When ordered Sn0.5Ge0.5Te in Pmn2_1, No. 31 ((010) plane strained biaxially by -0.8%) is calculated with rVV10, the cell parameter a is 4.361 angstrom, the lattice parameter b is 12.29 angstrom, the cell parameter along the c axis is 4.715 angstrom, the crystallographic density Dx is 5.866 g/cc, the mean nearest-neighbor separation is 2.917 angstrom and the d_min(Te–first shell) is 2.810 angstrom.

When EuCu3Si7 in R-3c is calculated with PBE+U, the cell parameter a is 7.860 angstrom and the cell parameter along the c axis is 19.48 angstrom.

We ran PBEsol on ordered ZnSe0.5Te0.5 in P2, No. 3 and found that its cell parameter a is 7.109 angstrom, its lattice parameter b is 4.107 angstrom, its cell parameter along the c axis is 9.276 angstrom, its crystallographic density Dx is 6.205 g/cc, its mean nearest-neighbor separation is 2.519 angstrom and its conventional unit cell angle β is 90.19 degrees.

We ran PBE on Zr3Fe3SnSi5 in Immm, No. 71 and found that its cell parameter a is 5.154 angstrom, its lattice parameter b is 8.040 angstrom and its cell parameter along the c axis is 17.42 angstrom.

When RuPd2NiGe2 in P-4m2, No. 115 is calculated with PBEsol, the cell parameter a is 3.634 angstrom, the cell parameter along the c axis is 6.412 angstrom, the crystallographic density Dx is 10.15 g/cc, the mean nearest-neighbor separation is 2.427 angstrom, the d_min(Ru–first shell) is 2.422 angstrom and the longest Ru bond length in the first coordination shell is 2.570 angstrom.

We ran PBE on GaAlO3 in R3c, No. 161 (uniaxial [0001] strain of -3%) and found that its cell parameter a is 4.971 angstrom, its cell parameter along the c axis is 12.95 angstrom, its crystallographic density Dx is 5.204 g/cc, its mean nearest-neighbor separation is 1.895 angstrom, its d_min(O–first shell) is 1.887 angstrom and its longest O bond length in the first coordination shell is 2.112 angstrom.

When Ti4CN3 in Pm-3m (at 10 GPa) is calculated with PBEsol, the cell parameter a is 4.180 angstrom, the crystallographic density Dx is 5.582 g/cc, the mean nearest-neighbor separation is 2.090 angstrom, the d_min(C–first shell) is 2.090 angstrom, the longest C bond length in the first coordination shell is 2.090 angstrom and the ΔV/V is -3.140 %.

As measured, FeVO4 (phase not stated) has a density of 3.65 g/cm³ (crystalline phase). We ran PBE on FeVO4 in Immm, No. 71 and found that its cell parameter a is 5.661 angstrom, its lattice parameter b is 6.281 angstrom, its cell parameter along the c axis is 6.408 angstrom, its crystallographic density Dx is 4.979 g/cc and its mean nearest-neighbor separation is 1.883 angstrom.

When BiSbTe4 in P-6m2, No. 187 is calculated with PBE+D3(BJ), the cell parameter a is 4.054 angstrom, the cell parameter along the c axis is 13.01 angstrom, the crystallographic density Dx is 7.545 g/cc and the mean nearest-neighbor separation is 3.108 angstrom.

In the lab, unstrained Ba2ZrS4 (I4/mmm) shows a = 4.854, c = 15.911 Å (single crystal, 100 K, single-crystal X-ray diffraction). When Ba2ZrS4 in I4/mmm (+1% biaxial strain in the (001) plane) is calculated with PBEsol, the cell parameter a is 4.983 angstrom, the cell parameter along the c axis is 15.57 angstrom, the crystallographic density Dx is 4.244 g/cc, the mean nearest-neighbor separation is 2.668 angstrom, the d_min(Zr–first shell) is 2.492 angstrom and the longest Zr bond length in the first coordination shell is 2.549 angstrom.

When ordered Ta1.5Nb0.5O5 in Amm2, No. 38 ((001) plane strained biaxially by +0.8%) is calculated with PBEsol, the cell parameter a is 7.198 angstrom, the lattice parameter b is 7.207 angstrom, the cell parameter along the c axis is 9.428 angstrom, the crystallographic density Dx is 5.404 g/cc, the mean nearest-neighbor separation is 1.873 angstrom and the d_min(Ta–first shell) is 1.871 angstrom.

When In4GaAs5 in R3m (at 4 GPa) is calculated with PBEsol, the cell parameter a is 4.162 angstrom, the cell parameter along the c axis is 51.09 angstrom, the crystallographic density Dx is 5.873 g/cc, the mean nearest-neighbor separation is 2.529 angstrom, the d_min(Ga–first shell) is 2.410 angstrom and the longest Ga bond length in the first coordination shell is 2.499 angstrom.

When ordered In0.75Ga0.25Se in P3m1, No. 156 is calculated with PBE+D3(BJ), the cell parameter a is 3.954 angstrom, the cell parameter along the c axis is 16.55 angstrom, the crystallographic density Dx is 5.408 g/cc and the mean nearest-neighbor separation is 2.612 angstrom.

Experiment gives V5B2Si (I4/mcm) a = 5.81, c = 10.79 Å (T2, X-ray powder diffraction). We ran r2SCAN on V5B2Si in I4/mcm and found that its cell parameter a is 5.758 angstrom, its cell parameter along the c axis is 10.71 angstrom, its crystallographic density Dx is 5.696 g/cc, its mean nearest-neighbor separation is 2.177 angstrom, its d_min(Si–first shell) is 2.455 angstrom and its longest Si bond length in the first coordination shell is 2.677 angstrom.

When ordered Mg0.5Zn0.5SiN2 in P2_1, No. 4 is calculated with PBE, the cell parameter a is 5.290 angstrom, the lattice parameter b is 5.059 angstrom, the cell parameter along the c axis is 6.397 angstrom, the crystallographic density Dx is 3.916 g/cc, the mean nearest-neighbor separation is 1.832 angstrom and the conventional unit cell angle β is 90.01 degrees.

We ran PBE+D3(BJ) on Hf3SnS8 in P-3m1, No. 164 ((0001) plane strained biaxially by +3%) and found that its cell parameter a is 3.723 angstrom, its cell parameter along the c axis is 22.74 angstrom, its crystallographic density Dx is 5.538 g/cc, its mean nearest-neighbor separation is 2.572 angstrom, its d_min(S–first shell) is 2.563 angstrom and its longest S bond length in the first coordination shell is 2.597 angstrom.

When ordered Mo5Ge1.5Si1.5 in Fmm2, No. 42 (uniaxial [100] strain of -1.6%) is calculated with PBE, the cell parameter a is 4.862 angstrom, the lattice parameter b is 13.91 angstrom, the cell parameter along the c axis is 13.88 angstrom, the crystallographic density Dx is 8.928 g/cc, the mean nearest-neighbor separation is 2.532 angstrom and the d_min(Ge–first shell) is 2.570 angstrom.

We ran r2SCAN on Zr5CN4 in C2/m, No. 12 and found that its cell parameter a is 10.82 angstrom, its lattice parameter b is 3.262 angstrom, its cell parameter along the c axis is 7.996 angstrom, its crystallographic density Dx is 7.087 g/cc, its mean nearest-neighbor separation is 2.281 angstrom and its conventional unit cell angle β is 119.5 degrees.

We ran PBEsol on ordered NiGe0.25Si0.75 in Pm, No. 6 ((001) plane strained biaxially by -1.2%) and found that its cell parameter a is 5.121 angstrom, its lattice parameter b is 3.325 angstrom, its cell parameter along the c axis is 5.664 angstrom, its crystallographic density Dx is 6.742 g/cc, its mean nearest-neighbor separation is 2.273 angstrom and its d_min(Ni–first shell) is 2.254 angstrom.

When ordered MoSe0.5Te1.5 in Imm2, No. 44 is calculated with rev-vdW-DF2, the cell parameter a is 3.485 angstrom, the lattice parameter b is 27.99 angstrom, the cell parameter along the c axis is 6.025 angstrom, the crystallographic density Dx is 7.388 g/cc, the mean nearest-neighbor separation is 2.673 angstrom and the d_min(Te–first shell) is 2.724 angstrom.

When ordered Sr5Ge1.5Si1.5 in F222, No. 22 is calculated with PBEsol, the cell parameter a is 11.31 angstrom, the lattice parameter b is 11.33 angstrom, the cell parameter along the c axis is 15.68 angstrom, the crystallographic density Dx is 3.897 g/cc, the mean nearest-neighbor separation is 3.080 angstrom and the d_min(Sr–first shell) is 3.224 angstrom.

When TiHfCN in R3m, No. 160 is calculated with PBEsol, the cell parameter a is 3.126 angstrom, the cell parameter along the c axis is 15.24 angstrom, the crystallographic density Dx is 9.745 g/cc, the mean nearest-neighbor separation is 2.186 angstrom, the d_min(Ti–first shell) is 2.159 angstrom and the longest Ti bond length in the first coordination shell is 2.189 angstrom.

When AlBN2 in Pmm2, No. 25 (at p = 1.5 GPa) is calculated with r²SCAN+rVV10, the cell parameter a is 2.745 angstrom, the lattice parameter b is 6.073 angstrom, the cell parameter along the c axis is 4.986 angstrom, the crystallographic density Dx is 2.630 g/cc, the mean nearest-neighbor separation is 1.531 angstrom and the d_min(N–first shell) is 1.408 angstrom.

We ran PBEsol on MgCdZnO3 in Cm, No. 8 (Cm configuration, 50% heteroatomic pairs) and found that its cell parameter a is 12.33 angstrom, its lattice parameter b is 3.349 angstrom, its cell parameter along the c axis is 7.983 angstrom, its crystallographic density Dx is 5.222 g/cc and its mean nearest-neighbor separation is 2.005 angstrom.